Calculated properties

Q: What does r²SCAN give for CsGaF4 (I-4m2)?
A: The elastic constant C13 is 13.80 GPa, the elastic constant C33 is 25.33 GPa, the elastic constant C44 is 10.91 GPa, the Poisson's ratio (Hill average) is 0.301, the longitudinal speed of sound in a polycrystal is 2.784 km/s and the transverse speed of sound in a polycrystal is 1.484 km/s.

Q: What does rev-vdW-DF2 give for trigonal NbSe2 (P-3m1) (on the lattice of NbS2)?
A: The elastic constant C13 is 57.08 GPa, the elastic constant C33 is 153.1 GPa, the elastic constant C44 is 54.50 GPa and the Poisson's ratio (Hill average) is 0.253.

Task: estimate the GGA-PBEsol result for YAlN2 (R-3m).
Answer: elastic constant C13 97.38 GPa, elastic constant C33 419.3 GPa, elastic constant C44 107.8 GPa, Poisson's ratio (Hill average) 0.282, longitudinal speed of sound in a polycrystal 7.929 km/s and transverse speed of sound in a polycrystal 4.366 km/s

Q: What does LDA give for tetragonal Al4P3As (I-42m)?
A: The elastic constant C13 is 63.43 GPa, the elastic constant C33 is 127.9 GPa, the elastic constant C44 is 61.74 GPa, the Poisson's ratio (Hill average) is 0.264, the Vickers hardness (empirical estimate) is 7.193 GPa and the longitudinal speed of sound in a polycrystal is 7.302 km/s.

Task: estimate the GGA-PBE result for rhombohedral InSc4N5 (R-3m).
Answer: elastic constant C13 88.50 GPa, elastic constant C33 387.1 GPa, elastic constant C44 109.1 GPa, Poisson's ratio (Hill average) 0.225, longitudinal speed of sound in a polycrystal 8.408 km/s and transverse speed of sound in a polycrystal 5.008 km/s

Task: estimate the GGA-PBEsol result for trigonal SrHfS3 (P3m1).
Answer: elastic constant C13 50.38 GPa, elastic constant C33 76.02 GPa and elastic constant C44 40.30 GPa

Q: What does GGA-PBEsol give for D022 TiAl3?
A: The elastic constant C13 is 48.88 GPa, the elastic constant C33 is 227.3 GPa, the elastic constant C44 is 98.19 GPa, the Poisson's ratio (Hill average) is 0.176, the longitudinal speed of sound in a polycrystal is 8.262 km/s and the transverse speed of sound in a polycrystal is 5.180 km/s.
Experimentally, it has a C13 of 45.5 GPa (tetragonal, single crystal), a C33 of 217.5 GPa (tetragonal, single crystal), a C44 of 92 GPa (tetragonal, single crystal) and a Poisson's ratio of 0.16 (single crystal).

Task: estimate the GGA-PBE result for tetragonal AuGaGeSe4 (I-4).
Answer: elastic constant C13 25.89 GPa, elastic constant C33 51.51 GPa and elastic constant C44 23.44 GPa